Computed values

HSE06@PBE gives a (010)-oriented surface of baddeleyite (ZrO2) (7.8 Å film) a computed Eg (direct) of 3.531 eV. Experiment gives bulk ZrO2 (monoclinic, P21/c) a smallest direct gap of 5.3 eV (electron energy loss spectroscopy). HSE06 hybrid DFT predicts that a (100)-oriented surface of theta-Al2O3 [C2/m] (11.6 Å film) has a computed Eg (direct) of 6.224 eV. Measurements on bulk Al2O3 (R-3c) find a band gap of 9.0 eV. DFT-LDA predicts that a (010)-oriented surface of AlBN2 [Pmc21] (10.0 Å film) has a computed Eg (direct) of 2.174 eV. HSE06@PBE predicts that a (100)-oriented surface of InAl2P2As [Imm2] (8.0 Å film) has a computed Eg (direct) of 2.307 eV. PBEsol+D3 predicts that a free-standing 2D crystal of SnO [Pmn21] (2 layers) has a computed Eg (direct) of 1.950 eV. Measurements on bulk SnO (P4/nmm) find a smallest direct gap of 2.5 eV. HSE06 hybrid DFT predicts that a (10-10)-oriented surface of Na3As-type Li3P (14.6 Å film) has a computed Eg (direct) of 0.912 eV. DFT-LDA predicts that a (11-20)-oriented surface of SrLi4CTe [R3m] (6.4 Å film) (remark: doubtful: the cells may differ in a second way, such as a distortion that only some of them made, so their differences needn't come from the stated change) has a computed Eg (direct) of 0.331 eV. HSE06@PBE gives ZrSSe [P3m1] a computed Eg (direct) of 2.340 eV. PBE+D3(BJ) gives a (010)-oriented surface of MgZnO2 [Pmmn] (8.5 Å film) a computed Eg (direct) of 2.408 eV. In the lab, MgZnO2 (alloy, P63mc) shows a band gap of 4.5 eV (film). HSE06@PBE gives a (110)-oriented surface of chalcopyrite LiInSe2 [I-42d] (8.4 Å film) a computed Eg (direct) of 2.763 eV. Experimentally, bulk LiInSe2 (Pna21) has a band gap of 2.83 eV (298 K). DFT-LDA gives a (11-20)-oriented surface of MgCdSe2 [P3m1] (6.5 Å film) a computed Eg (direct) of 2.049 eV. PBE0@PBE gives the (11-20) surface of Cd2STe [R3m] (4.4 Å film) a computed Eg (direct) of 3.514 eV. DFT-LDA gives a (010)-oriented surface of PtPdSe2S2 [P21/c] (5.6 Å film) a computed Eg (direct) of 0.380 eV. HSE03 gives 3R-MoSSe [R3m] a computed Eg (direct) of 1.984 eV. DFT (PBEsol) predicts that wolframite-type MgWO4 has a computed Eg (direct) of 3.231 eV. Experimentally, it has a band gap of 4.06 eV (wolframite, monoclinic). PBE0@PBE gives tetragonal YOCl a computed Eg (direct) of 7.458 eV.